Calculated properties

RPBE gives rhombohedral ordered In0.4Al0.6P0.4As0.6 in No. 160 (biaxially strained by -1.5% in the (11-20) plane, cell otherwise fixed) a hole mass (harmonic mean over directions) of 0.240 m_e, an energy relative to the unstrained cell of 5.405 meV/atom and a mean in-plane stress, positive in tension of -2.363 GPa.

r2SCAN+rVV10 gives hexagonal B1 P1 in No. 194 a bulk modulus of 72 GPa. Experiment gives B1 P1 (zincblende, F-43m) a bulk modulus of 170 GPa.

LAK gives MoPtSi in I4mm (remark: doubtful: it includes the strain energy of another functional's geometry) a formation energy of -0.1 eV per atom.

PBEsol gives cubic O2 Sn1 in No. 227 a static dielectric constant of 7. Experiment gives O2 Sn1 (cassiterite, P42/mnm) a static permittivity of 14 (natural mineral, dielectric-liquid separation method).

PBEsol gives orthorhombic ordered Ta0.5Nb0.5P in No. 44 (under biaxial strain of +0.5% in the (001) plane) an energy relative to the unstrained cell of 0.836 meV/atom and a mean in-plane stress, positive in tension of 1.836 GPa.

LDA predicts that orthorhombic Ga2 In1 N3 in No. 36 (uniaxial strain ε = -0.5% along [100]) has a calculated smallest direct gap of 0.966 eV.

r2SCAN+rVV10 gives GeBi2Te4 in R-3m (-3% biaxial strain in the (0001) plane) a lowest optical phonon at the zone centre (negative if imaginary) of 30.09 cm⁻¹.

LDA predicts that cubic O2 V1 in No. 225 has a density of states within about 0.2 eV of the Fermi level of 0.635 states/eV per atom, a mean Fermi velocity of 1.530 10⁵ m/s, a spin polarisation near the Fermi level of 99.99 % and a largest spin moment on one atom of 1.056 μB.

r2SCAN predicts that monoclinic As1 Nb3 P2 in No. 8 (under biaxial strain of +2% in the (010) plane) (remark: doubtful: the average over energy may be far from the value at the Fermi level itself, and can even change the other way) has a density of states within about 0.4 eV of the Fermi level of 0.272 states/eV per atom.

PBE predicts that orthorhombic ordered Sn0.3Ge0.3Si0.4 in No. 44 (under biaxial strain of +0.75% in the (001) plane) has a density of states within about 0.2 eV of the Fermi level of 0.081 states/eV per atom, an energy relative to the unstrained cell of 0.823 meV/atom and a mean in-plane stress, positive in tension of 0.764 GPa.

LDA gives trigonal N3 Nb2 Ta1 in No. 164 (remark: doubtful: it includes the strain energy of another functional's geometry) a formation energy of -1.6 eV per atom.

LDA gives rhombohedral ordered AlP0.5As0.5 in No. 160 (pressurized to 4 GPa) a mean electron effective mass of 0.30 electron masses.

PBEsol predicts that orthorhombic ordered Pb2ZnSe2Te0.5S0.5 in No. 38 has a density of 7.575 g/cm³, a mean distance to the nearest neighbour of 2.625 Å, a lattice constant a of 6.041 Å, a lattice constant b of 6.040 Å, a lattice constant c of 17.24 Å and a mean distance from the Zn site to its 6 nearest neighbours of 2.842 Å.

GW (G₀W₀@PBE) predicts that monoclinic ordered PbZr0.5Hf0.5Se3 in No. 8 has a calculated band gap of 1.7 eV.

HSE06 predicts that rhombohedral B2 O7 Pb1 Sc2 in No. 155 has a calculated smallest direct gap of 5.646 eV.

r2SCAN predicts that H4CoO2Cl2 in C2/m has a net magnetic moment of 0.3 μB per atom. Experimentally, H4CoO2Cl2 (C2/m) has a saturation moment per atom of 0.3333 μB (in a saturating field, 4 K, magnetization).

rev-vdW-DF2 predicts that hexagonal ordered GaSe0.5S0.5 in No. 187 (biaxially strained by -3.6% in the (0001) plane, cell otherwise fixed) has a hole mass (harmonic mean over directions) of 0.352 m_e, an energy relative to the unstrained cell of 26.77 meV/atom and a mean in-plane stress, positive in tension of -5.309 GPa.

AM05 gives trigonal Ag1 Sb1 Se2 in No. 156 a calculated band gap of 0.5 eV. When Ag1 Sb1 Se2 (Fm-3m) is measured, the band gap is 0.58 eV (298 K).

MACE-MPA-0 (machine-learned potential) predicts that orthorhombic ordered Sc0.75Al0.25N in No. 47 (under biaxial strain of +1.5% in the (100) plane) (remark: without LO-TO splitting) has a highest zone-center phonon frequency of 633 cm⁻¹.

PBE predicts that monoclinic Ga4 Ni1 Zn1 in No. 12 (biaxially strained by -2.25% in the (001) plane, cell otherwise fixed) has a density of states within about 0.2 eV of the Fermi level of 0.305 states/eV per atom.

PBE+D3(BJ) gives SrPbPI in Pmm2 a density of 4.353 g/cm³, a mean distance to the nearest neighbour of 2.879 Å, a lattice constant a of 4.248 Å, a lattice constant b of 4.821 Å, a lattice constant c of 8.432 Å and a mean distance from the P site to its 4 nearest neighbours of 2.813 Å.

PBEsol predicts that tetragonal ordered MgZr0.5Ti0.5O3 in No. 87 has a density of 4.164 g/cm³, a mean distance to the nearest neighbour of 2.008 Å, a lattice constant a of 5.410 Å, a lattice constant c of 7.731 Å and a mean distance from the Mg site to its 12 nearest neighbours of 2.743 Å.

r2SCAN predicts that rhombohedral Au4 Na1 Sb2 in No. 166 has a density of states within about 0.2 eV of the Fermi level of 0.250 states/eV per atom.

PBEsol gives an atomically thin sheet of S1 Sn1 (remark: doubtful) a calculated band gap of 1.3 eV.

PBE gives rhombohedral ordered Sn0.5Ge2.5N4 in No. 166 (uniaxial strain ε = +1% along [1-100]) a lattice constant a of 6.008 Å, a lattice constant c of 14.74 Å, a density of 6.463 g/cm³, a mean distance to the nearest neighbour of 1.968 Å, a shortest distance from Ge to its first shell of neighbours of 1.915 Å and a longest distance from Ge to its first shell of neighbours of 2.071 Å.

PET-MAD-S 1.6 (machine-learned potential) gives rhombohedral Hf1 Mg1 O6 Sn1 Zn1 in No. 146 (uniaxial strain ε = +1.2% along [0001]) an energy relative to the unstrained cell of 1.035 meV/atom and a uniaxial stress, positive in tension of 2.440 GPa.

PBEsol predicts that an atomically thin sheet of S2 Ti1 (same cell size and shape as VS2) has a mean distance to the nearest neighbour of 2.365 Å, a height between the outermost atoms of 3.056 Å and a mean distance from the Ti site to its 6 nearest neighbours of 2.365 Å.

LDA predicts that HgMnS2 in P3m1 (remark: not the ground state) has a bulk modulus of 69 GPa.

PBE predicts that hexagonal Ga1 Sb1 Tl6 in No. 187 has a volume of 30 Å³ per atom.

SCAN predicts that BaSnN3 in Pm-3m has a volume of 15 Å³ per atom.

EAM (force field) gives monoclinic Fe2 Ni1 Pd1 Pt2 in No. 8 (uniaxial strain ε = +3.6% along [100]) an energy relative to the unstrained cell of 4.940 meV/atom and a uniaxial stress, positive in tension of 3.687 GPa.

r2SCAN predicts that monoclinic Ir1 Ni2 Pt1 Si4 in No. 6 (uniaxial strain ε = +1% along [001]) has a longest distance from Ir to its first shell of neighbours of 2.861 Å and a mean transverse strain of -0.299 %.